Calculated properties

crystal	symmetry	system	theory	cell volume per atom [Å³/atom]	lab value
Li2O4W	Fd-3m, cubic	ε_biax = +2.4% in the (001) plane	optB88-vdW	11.3	unstrained Li2O4W (C2/c): volume = 10.36 Å³/atom (diffraction)
AlB5N6	R3	at 6 GPa	DFT (PBEsol)	6.5	-
ordered Sc0.8Ga0.2N	R-3m, rhombohedral	-	DFT (PBE)	11.1	-
Ba2O6PbTi	P4/mmm, tetragonal	-	WC	14.3	-
CGeSi4	P3m1	-	RPBE	18.0	-
HfMnOsV	F-43m, cubic	-	DFT (r2SCAN)	14.5	-
Al2NP	R3m, rhombohedral	-	DFT-LDA	14.6	-
Pb2Se4Si	P2_1/c, monoclinic	ε_biax = +0.75% in the (001) plane	GFN1-xTB (tight binding)	25.5	unstrained Pb2Se4Si (P21/c): volume = 27.97 Å³/atom (diffraction)